GeSb2Se2Te2, sheet by LDA (remark: doubtful) -> electron affinity 5.01 eV
TaMo3S8 (Imm2), (010) in-plane biaxial strain of -0.75% by r2SCAN+D3(BJ) -> computed energy band gap 0.00 eV
ordered In0.5Ga0.5Se (R3m) by MACE-MPA-0+D3(BJ) (machine-learned potential) -> lowest ω_opt(Γ) (< 0 if imaginary) 51.69 1/cm
rock-salt titanium(IV) carbide (Fm-3m) by AM05 -> average volume per atom 9.9 Å3/atom [experiment: volume = 10.13 Å³/atom (diffraction)]
L12 Pt3Ni by PBE (remark: doubtful) -> magnetization M 0.31 μ_B/atom
ordered CdS0.75Se0.25 (P3m1) by B3LYP -> computed direct gap E_g,dir 1.882 eV
Sn2SSe (R-3m) by PET-OMAD-S (machine-learned potential) -> average volume per atom 24.9 Å3/atom
Li2VSe2 (P-4m2), AFM stacking of FM (110) layers by HSE06 -> magnetization M 0.00 μ_B/atom